Calculations on Ti2Pt6CuAg3 (space group Cm) with PET-OMAD-S (machine-learned potential) yield an enthalpy of formation of -0.46 eV/atom.

With r2SCAN meta-GGA, we obtain for Cs2CuAuCl2Br4 (space group I4/mmm) an enthalpy of formation of -1.26 eV/atom.

With DFT (PBEsol), we obtain for trigonal Co-Ni-Cu compound Co4Ni2Cu (space group P3m1, no. 156) an enthalpy of formation of 0.01 eV/atom.

Calculations on tetragonal Ti-Ag compound Ti2Ag (space group I4/mmm, no. 139) with DFT-LDA (remark: doubtful: it includes the strain energy of another functional's geometry) yield an enthalpy of formation of -0.08 eV/atom. In the lab, it shows a formation enthalpy of -6.901 kJ/mol, or -0.02384 eV/atom (powder, direct synthesis calorimetry).

With vdW-DF-cx, we obtain for hexagonal scandium silver germanide (ScAgGe) (space group P-6m2, no. 187) (remark: doubtful: it includes the strain energy of another functional's geometry) an enthalpy of formation of -0.50 eV/atom.

With optPBE-vdW, we obtain for cubic Nb-Ru-Li-In compound Nb4Ru8LiIn3 (space group Pm-3m, no. 221) an enthalpy of formation of -0.20 eV/atom.

Calculations on monoclinic CoCrS2Br2 (space group P2_1/m, no. 11) with vdW-DF (remark: doubtful: it includes the strain energy of another functional's geometry) yield an enthalpy of formation of -0.78 eV/atom.

Calculations on orthorhombic Rh-Al compound RhAl3 (space group Pnma, no. 62) with optPBE-vdW yield an enthalpy of formation of -0.65 eV/atom.

Calculations on tetragonal Ru-Rh-Ni-Cu compound RuRhNi2Cu8 (space group I4/mmm, no. 139) with PET-OMat-S (machine-learned potential) yield an enthalpy of formation of 0.10 eV/atom.

Calculations on HfTiPd4Al2 (space group P-6m2) with DFT (PBEsol) yield an enthalpy of formation of -0.77 eV/atom.

With r²SCAN+D3(BJ), we obtain for orthorhombic Cu4Hg2SnGeS8 (space group Amm2, no. 38) (remark: doubtful: it includes the strain energy of another functional's geometry) an enthalpy of formation of -0.42 eV/atom.

With DFT (PBEsol), we obtain for hexagonal Ba-Rh-In compound BaRh2In (space group P6_3/mmc, no. 194) an enthalpy of formation of -0.28 eV/atom.

Calculations on trigonal Ga3Al3N5Sb (space group P3m1, no. 156) with r²SCAN+rVV10 yield an enthalpy of formation of -1.01 eV/atom.

With PET-MAD-S 1.6 (machine-learned potential), we obtain for monoclinic sodium indium sulfide (Na5InS4) (space group P2_1/m, no. 11) an enthalpy of formation of -1.26 eV/atom.

With r2SCAN meta-GGA, we obtain for rhombohedral potassium sodium mercury bromide (KNaHg2Br6) (space group R-3, no. 148) an enthalpy of formation of -1.18 eV/atom.

With HSE06 hybrid DFT, we obtain for orthorhombic La-Zn-Sn compound La3Zn2Sn2 (space group Immm, no. 71) (remark: doubtful: it includes the strain energy of another functional's geometry) an enthalpy of formation of -0.73 eV/atom.

With r2SCAN meta-GGA, we obtain for tetragonal indium lead fluoride (In2PbF4) (space group I4/mmm, no. 139) (remark: doubtful: it includes the strain energy of another functional's geometry) an enthalpy of formation of -2.15 eV/atom.

Calculations on B19 MoRh (space group Pmma, no. 51) with SevenNet-l3i5 (machine-learned potential) yield an enthalpy of formation of -0.23 eV/atom.

With r²SCAN-L, we obtain for orthorhombic Ca3Nb3Ir6Al2Zn (space group F222, no. 22) (remark: doubtful: it includes the strain energy of another functional's geometry) an enthalpy of formation of -0.63 eV/atom.

Calculations on orthorhombic ordered Ta0.625Nb0.375W (space group Cmm2, no. 35) with PET-OMAD-S (machine-learned potential) yield an enthalpy of formation of -0.04 eV/atom.

Calculations on orthorhombic Ca-Mg-Pd compound Ca2MgPd2 (space group Immm, no. 71) with DFT (PBEsol) yield an enthalpy of formation of -0.63 eV/atom.

With DFT-LDA, we obtain for an atomically thin sheet of monoclinic Sb3AsS6 (space group P2_1/m, no. 11) (1 layer) (remark: doubtful: it includes the strain energy of another functional's geometry) an enthalpy of formation of -0.22 eV/atom.

Calculations on orthorhombic scandium rhodium silicide (ScRhSi3) (space group Cmmm, no. 65) with HSE06 hybrid DFT (remark: doubtful: it includes the strain energy of another functional's geometry) yield an enthalpy of formation of -0.77 eV/atom.

Calculations on rhombohedral barium hafnium arsenide (BaHfAs2) (space group R-3m, no. 166) with DFT-LDA (remark: doubtful: it includes the strain energy of another functional's geometry) yield an enthalpy of formation of -1.07 eV/atom.